Calculated properties

| crystal | symmetry | system | method | calculated VBM–CBM gap [eV] | measured |
|---|---|---|---|---|---|
| SrSiN2 | Fd-3m | - | HSE06 hybrid DFT | 1.28 | SrSiN2 (P21/c): band gap 4.2 eV (powder, diffuse reflectance) |
| SrHfO3 | R-3c | start: r²SCAN | GW (G₀W₀@r²SCAN) | 6.42 | SrHfO3 (cubic perovskite, Pm-3m): band gap 6.1 eV |
| potassium molybdenum fluoride (KMoF4) | C2/c | - | HSE06 hybrid DFT | 3.71 | - |
| strontium oxide (SrO) | Pm | - | HSE06 hybrid DFT | 2.22 | SrO (Fm-3m): band gap 5.8 eV |
| calcium rhodium germanide (CaRh3Ge2) | Imma | - | r2SCAN meta-GGA | 0.00 | - |
| LiMoO2 | I41/amd | - | r²SCAN+U | 3.04 | - |
| B8O9S3 | P1 | - | DFT (PBE) | 4.69 | - |
| Lu2CS | R-3m | - | HSE06 hybrid DFT | 0.34 | - |
| MgZr6Cd | P4/mmm | - | r²SCAN+rVV10 | 0.00 | - |
| aluminum sulfide (Al2S3) | R-3c | - | HSE06 hybrid DFT | 3.37 | Al2S3 (wurtzite): band gap 4.1 eV (298 K) |
| BaCuO2 | Cmcm | - | HSE06 hybrid DFT | 3.12 | - |
| (C4H7N)2(Br2) | C2/m | - | r²SCAN+D4 | 2.75 | - |
| PdPS | Pbcn | - | DD-r²SCANH with spin-orbit coupling | 1.53 | optical gap 1.38 eV (single crystal, 298 K, optical transmission) |
| rubidium gallium hydride (RbGaH2) | I4_1/amd | - | r2SCAN meta-GGA | 0.66 | - |
| KCuHfC3N6 | P6_3 | - | r²SCANh | 2.88 | - |
| rubidium oxide (Rb2O2) | P-62m | - | HSE06 hybrid DFT | 3.73 | - |
| Li2OHCl | Pmma | - | HSE06 hybrid DFT | 6.93 | - |
| sodium tantalum niobium oxide (Na2TaNbO6) | R3 | - | HSE06 hybrid DFT | 5.89 | - |
| strontium cadmium iodide (SrCd2I6) | P-3m1 | - | HSE06+D3 | 3.39 | - |
| europium vanadium oxide (Eu3V2O7) | I4/mmm | - | r2SCAN meta-GGA | 0.00 | - |
| yttrium zinc nitride (YZn3N3) | R3m | - | HSE06 hybrid DFT | 1.80 | - |
| nickel manganese oxide (NiMnO3) | Cmmm | - | r²SCAN+U | 0.48 | NiMnO3 (rhombohedral, R-3): band gap 2.2 eV (nanostructure, UV-visible absorption) |
| actinium vanadium oxide (AcVO4) | I4_1/amd | - | HSE06 hybrid DFT | 4.67 | - |
| magnesium cadmium antimonide (Mg2CdSb2) | Cm | - | r²SCAN+rVV10 | 0.00 | - |
| thallium gold sulfide (TlAu3S2) | R-3m | - | HSE06 hybrid DFT | 1.09 | - |
| Na2CoTiO4 | P2/c | - | r²SCAN+U | 2.62 | - |
| BiSr4NTe | I4mm | - | HSE06 hybrid DFT | 1.34 | - |
| LuSeF | P4/nmm | - | HSE06 hybrid DFT | 1.96 | - |
| Lu10Mn12CuC18 | Cm | - | r2SCAN meta-GGA | 0.00 | - |
| potassium manganese selenide (K2MnSe2) | Ibam | - | HSE06 hybrid DFT | 3.18 | - |
| scandium tin tantalum oxide (ScSn2TaO6) | Pc | - | r²SCAN+rVV10 | 2.86 | - |
| BaNiGe | Pnma | - | r2SCAN meta-GGA | 0.00 | - |